Computed values

| compound | space group | system | method | volume [Å³ per atom] | measured |
|---|---|---|---|---|---|
| monoclinic In3SSe2 | Cm | biaxial ε_∥ = +3%, (001) plane | PBE+D3(BJ) | 29 | - |
| cubic Fe3GaN (iron gallium nitride) | Pm-3m | - | MACE-MPA-0 (machine-learned potential) | 11 | - |
| L11 CuPt | - | biaxial ε_∥ = +1%, (0001) plane | DFT (PBE) | 14 | - |
| monoclinic S2Se | C2 | P1 ordering, 67% unlike pairs | DFT-LDA | 21 | - |
| cubic Sc-Ni-Zn compound ScNiZn2 | Fm-3m | - | MACE-MPA-0 (machine-learned potential) | 15 | - |
| tetragonal Ge5Si4Sn | I-4 | -1% uniaxial deformation along [100] | DFT (r2SCAN) | 22 | - |
| MoSe2 | P21/m | - | rev-vdW-DF2 | 21 | - |
| rock-salt BrNa | Fm-3m | - | DFT (r2SCAN) | 26 | volume = 26.64 Å³/atom (diffraction) |
| HfZr2TiO8 | Pmm2 | - | DFT (PBE) | 11 | - |
| 413 MAX phase AlN3Ti4 | - | - | DFT (PBE) | 11 | volume = 11.33 Å³/atom (diffraction) |
| cubic O3PbTi | - | - | revTPSS | 12 | O3PbTi (P4mm): volume = 12.66 Å³/atom (90 K, diffraction) |
| trigonal Al2C3N3Nb8 | P-3m1 | - | DFT (PBE) | 13 | - |